r2SCAN run on fcc Au, at p = 8 GPa finished: mean atomic volume = 17.0 Å3/atom; vs measured: Au (Fm-3m) at ambient pressure: volume = 16.96 Å³/atom (diffraction)
PBE run on AlIn₂YO₆ (space group #146), +1.6% [0001] uniaxial strain finished: mean atomic volume = 12.6 Å3/atom